DFT results

Calculations on a (010)-oriented surface of alpha-PbF₂ in Pnma (7.7-Å-thick slab) with PBE0@PBE yield a theoretical smallest direct gap of 6.446 eV. Experimentally, bulk PbF2 (cubic, Fm-3m) has a band gap of 5.0 eV.
Calculations on the (010) surface of SnGeSb2Te5 in Cm (6.2 Å film) with DFT-LDA (remark: doubtful: it includes the strain energy of another functional's geometry) yield a surface energy of 0.25 J/m².
With PBEsol+D3(BJ), we obtain for a (110) film of Cd2As2O7 (about 11 Å thick, with Se for the outermost O) an ionization potential of 6.22 eV.
Calculations on delafossite CuInO2 in R-3m with PET-OMAD-S (machine-learned potential) yield a volume of 13.7 Å³ per atom. Experimentally, it has a volume of 13.60 Å³/atom (diffraction).